{"formula": "tetragonal ScHfCu", "sg": "I4mm", "xc": "DFT-r2SCAN", "unit-cell parameter a [Å]": 3.174, "c lattice constant [Å]": 11.29, "crystal density [g/cm^3]": 8.381, "nearest-neighbor distance averaged over all atoms [Å]": 2.806, "shortest interatomic distance d_min [Å]": 2.775}
{"formula": "SnGeTe2", "sg": "Cm", "xc": "DFT-PBEsol", "unit-cell parameter a [Å]": 7.549, "b lattice parameter [Å]": 4.295, "c lattice constant [Å]": 14.38, "crystal density [g/cm^3]": 6.473, "nearest-neighbor distance averaged over all atoms [Å]": 2.921, "β angle of the conventional unit cell [degrees]": 100.6}
{"formula": "cubic SrCaAgBi", "sg": "F-43m", "case": "Cd dopant on an Ag site, 1 in 8", "xc": "DFT-r2SCAN", "unit-cell parameter a [Å]": 7.859, "average distance from the dopant site to its 8 nearest neighbors [Å]": 3.461, "change in average atomic volume [%]": 0.657}
{"formula": "rhombohedral Tl3AsSe3", "sg": "R3m", "xc": "DFT-r2SCAN", "unit-cell parameter a [Å]": 10.08, "c lattice constant [Å]": 7.189, "crystal density [g/cm^3]": 7.290, "nearest-neighbor distance averaged over all atoms [Å]": 2.733, "shortest interatomic distance d_min [Å]": 2.402, "experiment": "a = 9.8, c = 7.08 Å, density 7.7 g/cm³"}
{"formula": "monoclinic ordered Hg0.6Zn0.4S", "sg": "Cm", "xc": "DFT-PBEsol", "unit-cell parameter a [Å]": 6.906, "b lattice parameter [Å]": 3.987, "c lattice constant [Å]": 16.73}
{"formula": "Sn5Ge3Si4", "sg": "P1", "xc": "DFT-r2SCAN", "unit-cell parameter a [Å]": 4.210, "b lattice parameter [Å]": 7.321, "c lattice constant [Å]": 11.18}
{"formula": "hexagonal MgFe2", "sg": "P63/mmc", "xc": "DFT-r2SCAN", "unit-cell parameter a [Å]": 4.994, "c lattice constant [Å]": 8.049}
{"formula": "rhombohedral MgPb2Sn2S5", "sg": "R3m", "case": "As dopant on a S site (site 3 of 5), 1 in 15", "xc": "DFT-r2SCAN", "unit-cell parameter a [Å]": 4.039, "c lattice constant [Å]": 51.28, "average distance from the dopant site to its 6 nearest neighbors [Å]": 2.829, "change in average atomic volume [%]": 0.388}
{"formula": "Sc8P3S4", "sg": "C2/m", "xc": "DFT-r2SCAN", "unit-cell parameter a [Å]": 10.42, "b lattice parameter [Å]": 10.44, "c lattice constant [Å]": 7.369}
{"formula": "Pd5AuIn3", "sg": "P63/mcm", "case": "Cu substituting for Pd (14-fold site), 1 in 20", "xc": "DFT-r2SCAN", "unit-cell parameter a [Å]": 7.906, "c lattice constant [Å]": 5.614, "average distance from the dopant site to its 14 nearest neighbors [Å]": 2.931, "change in average atomic volume [%]": -0.670}
{"formula": "cubic V6RuCo", "sg": "Pm-3", "case": "Ir dopant on a Co site, 1 in 4", "xc": "DFT-r2SCAN", "unit-cell parameter a [Å]": 4.701, "average distance from the dopant site to its 12 nearest neighbors [Å]": 2.654, "change in average atomic volume [%]": 1.059}
{"formula": "LaCo4Al", "sg": "P-6m2", "xc": "DFT-r2SCAN", "unit-cell parameter a [Å]": 5.223, "c lattice constant [Å]": 3.850}
{"formula": "monoclinic Cu2In2Sb", "sg": "C2/m", "xc": "DFT-r2SCAN", "unit-cell parameter a [Å]": 9.321, "b lattice parameter [Å]": 3.877, "c lattice constant [Å]": 6.146}
{"formula": "monoclinic HfZr5TiN7", "sg": "Cm", "case": "C dopant on a N site (site 6 of 7), 1 in 21", "xc": "DFT-r2SCAN", "unit-cell parameter a [Å]": 5.564, "b lattice parameter [Å]": 3.213, "c lattice constant [Å]": 18.41, "average distance from the dopant site to its 6 nearest neighbors [Å]": 2.260, "change in average atomic volume [%]": 0.447}
{"formula": "YSc2S3", "sg": "P-3m1", "xc": "DFT-r2SCAN", "unit-cell parameter a [Å]": 3.757, "c lattice constant [Å]": 9.225}
{"formula": "orthorhombic LaGaO3", "case": "Eu dopant on a La site, 1 in 8", "xc": "DFT-PBEsol", "unit-cell parameter a [Å]": 5.497, "b lattice parameter [Å]": 7.762, "c lattice constant [Å]": 5.481, "average distance from the dopant site to its 8 nearest neighbors [Å]": 2.520, "change in average atomic volume [%]": -0.406}
{"formula": "HfZrCSb", "sg": "P-3m1", "xc": "DFT-r2SCAN", "unit-cell parameter a [Å]": 3.440, "c lattice constant [Å]": 13.80}
{"formula": "La2OSeF2", "sg": "R-3m", "case": "As substituting for Se, 1 in 6", "xc": "DFT-r2SCAN", "unit-cell parameter a [Å]": 4.154, "c lattice constant [Å]": 44.94, "average distance from the dopant site to its 13 nearest neighbors [Å]": 3.344, "change in average atomic volume [%]": 0.497}
{"formula": "rhombohedral Rb3K2CuSb2", "sg": "R3m", "xc": "DFT-PBEsol", "unit-cell parameter a [Å]": 12.02, "c lattice constant [Å]": 28.08}
{"formula": "monoclinic ordered Hf0.5Ti0.5WSi2", "sg": "Pm", "xc": "DFT-r2SCAN", "unit-cell parameter a [Å]": 4.878, "b lattice parameter [Å]": 4.016, "c lattice constant [Å]": 6.132}
{"formula": "Cd2Zn3O5", "sg": "R-3m", "case": "Mn substituting for Zn (site 1 of 2), 1 in 12", "xc": "DFT-r2SCAN", "unit-cell parameter a [Å]": 3.135, "c lattice constant [Å]": 38.93, "average distance from the dopant site to its 6 nearest neighbors [Å]": 2.175, "change in average atomic volume [%]": 0.585}
{"formula": "trigonal Ba3YSb2O9", "sg": "P-3m1", "xc": "DFT-r2SCAN", "unit-cell parameter a [Å]": 5.985, "c lattice constant [Å]": 7.308}
{"formula": "1T-CrTe2", "xc": "rev-vdW-DF2", "unit-cell parameter a [Å]": 3.788, "c lattice constant [Å]": 6.079, "crystal density [g/cm^3]": 6.752, "nearest-neighbor distance averaged over all atoms [Å]": 2.684, "average interlayer distance d [Å]": 6.079, "experiment": "a = 3.782, c = 6.02 Å (single crystal, 120 K, single-crystal X-ray diffraction)"}
{"formula": "Ta5W4Mo", "sg": "P4/mmm", "case": "Hf substituting for Ta (site 3 of 3), 1 in 20", "xc": "DFT-r2SCAN", "unit-cell parameter a [Å]": 3.228, "c lattice constant [Å]": 16.15, "average distance from the dopant site to its 8 nearest neighbors [Å]": 2.824, "change in average atomic volume [%]": 0.392}